Compound & Symmetry & System & Method & Remark & Result & observed \\
\hline
Cd4Pd6SnPb & No. 12 & - & rev-vdW-DF2 & - & DOS within ~0.4 eV of EF 0.397 states/eV per atom & - \\
Hf6AlGaN & P3m1 & - & DFT-r2SCAN & - & compression modulus 133 GPa & - \\
Ti2AlN & P63/mmc & -1.5% biaxial strain in the (11-20) plane & DFT-r2SCAN & - & unit cell dimension a 2.954 Å; lattice parameter c 13.41 Å; density ρ 4.432 g/cc; average distance from each atom to its closest neighbor 2.239 Å; shortest Al nearest-neighbour distance 2.781 Å; maximum first-shell bond length around aluminum 3.005 Å & unstrained Ti2AlN (211 MAX phase, P63/mmc): density = 4.25 g/cm³; unstrained Ti2AlN (P63/mmc): a = 2.999, c = 13.65 Å \\
C22H24Se4 & No. 2 & - & GW (G0W0 from PBE) & - & computed VBM–CBM gap 3.01 eV & - \\
Cs2AlF6 & P-3m1 & at 15 GPa & BEEF-vdW & doubtful: the average over energy may be far from the value at the Fermi level itself, and can even change the other way & DOS within ~0.2 eV of EF 1.455 states/eV per atom & - \\
MgMnCoPt & F-43m & - & MACE-MPA-0 (machine-learned potential) & without LO-TO splitting & highest optical phonon frequency at Γ 327 1/cm & - \\
chalcopyrite CuAlS2 & No. 122 & -1% isotropic strain within the (110) plane & DFT-HSE06 & - & energy at which optical absorption first reaches 10 per micrometre 4.207 eV; optical reflectivity at a wavelength of 589 nm 17.84 %; n(589 nm) 2.463; Im(ñ) at 589 nm 0.000; n(193 nm) 2.322; Im(ñ) at 193 nm 1.116 & unstrained CuAlS2 (chalcopyrite, I-42d): refractive index = 2.4 \\
Cu2ZnSiS2Se2 & Fmm2 & at 4 GPa & revM06 & - & computed VBM–CBM gap 3.85 eV & - \\
VPt4 & No. 12 & - & rMS-RPBEl & - & DOS within ~0.4 eV of EF 1.102 states/eV per atom & - \\
TiTa3 & No. 225 & - & DFT-HSE06 & - & computed VBM–CBM gap 0.00 eV & - \\
C5H5Br2N & No. 29 & 6 GPa & DD-RSH-CAM & - & computed Eg (direct) 4.186 eV & - \\
Zr2PtS6 & No. 164 & - & r²SCAN+rVV10 & - & me* 0.62 mₑ & - \\
AgCu8 & No. 162 & - & DFT-r2SCAN & - & unit cell dimension a 4.481 Å; lattice parameter c 6.296 Å; density ρ 9.346 g/cc; average distance from each atom to its closest neighbor 2.517 Å; shortest Ag nearest-neighbour distance 2.587 Å; maximum first-shell bond length around silver 2.623 Å & - \\
TiRuPtAl & No. 119 & - & SevenNet-0 (machine-learned potential) & doubtful: it relaxed to a cell whose proportions differ from the given one's by over 8%; without LO-TO splitting & highest optical phonon frequency at Γ 252 1/cm & - \\
ordered Hf0.8Ti0.2SSe & No. 156 & -1% isotropic strain within the (0001) plane & r²SCANh & doubtful: the run may have ended in a false, metastable or unconverged electronic or spin state & computed VBM–CBM gap 0.79 eV & - \\
YCuSe2 & No. 12 & - & HSE12s & without LO-TO splitting & highest optical phonon frequency at Γ 212 1/cm & - \\
Ga7P2AsSb4 & R3m & - & DFT (LDA) & doubtful: it includes the strain energy of another functional's geometry & ΔEf -0.17 eV atom⁻¹ & - \\
inverse perovskite Ca3SnO & - & - & DFT-PBEsol & - & compression modulus 60 GPa & - \\
Zr4NbN4 & I4/m & - & DFT-PBEsol & - & DOS within ~0.2 eV of EF 0.343 states/eV per atom & - \\
NpSn3 & P4/mmm & +1.5% biaxial strain in the (100) plane & DFT-r2SCAN & - & DOS within ~0.4 eV of EF 0.897 states/eV per atom; maximum spin magnetic moment on a single atom 3.999 μ_B & unstrained NpSn3 (Pm-3m): ordered moment = 0.28 μB (for Np) \\
CSe2 & No. 64 & 0.5 GPa & HSE06+D3 & - & V/N 29.8 Å³/atom & - \\
Au5Al & No. 123 & +0.8% isotropic strain within the (001) plane & DFT-HSE06 & doubtful: it relaxed to a cell whose proportions differ from the given one's by over 8% & computed VBM–CBM gap 0.00 eV & - \\
FeP3O7 & No. 20 & - & DFT-PBEsol & not the ground state; doubtful & V/N 10.0 Å³/atom & - \\
InAl6Sb7 & No. 146 & - & revTPSS & - & computed VBM–CBM gap 1.23 eV & - \\
La4BiS7 & P-4m2 & at 2 GPa & DFT-r2SCAN & - & V/N 23.6 Å³/atom & - \\
CuAlO2 & No. 33 & - & DFT-PBEsol & - & V/N 10.9 Å³/atom & CuAlO2 (R-3m): volume = 10.04 Å³/atom (diffraction) \\
MnPb4 & No. 69 & - & DFT-r2SCAN & not the ground state; doubtful: the average over energy may be far from the value at the Fermi level itself, and can even change the other way & DOS within ~0.4 eV of EF 0.580 states/eV per atom & - \\
Ta3Co & No. 65 & 8 GPa & DFT-r2SCAN & - & DOS within ~0.2 eV of EF 1.018 states/eV per atom; avg. Fermi velocity vF 3.229 10⁵ m/s & - \\
Na3AlF6 & No. 139 & 5 GPa & DFT-PBEsol & - & me* 0.60 mₑ & - \\
ordered Ga0.5In0.5P & No. 156 & - & DFT-PBEsol & - & V/N 22.7 Å³/atom & - \\
Pt2NiCuAl6 & No. 156 & - & r²SCAN+rVV10 & - & computed VBM–CBM gap 0.00 eV & - \\
SrZnS2O8 & No. 147 & - & DFT-PBEsol & - & hole effective mass (harmonic mean over directions) 2.010 mₑ; polycrystalline shear modulus in the Voigt-Reuss-Hill approximation 30.48 GPa; Young's modulus E in the Hill approximation 73.82 GPa; second-order elastic constant C11 77.45 GPa; second-order elastic constant C12 7.34 GPa & - \\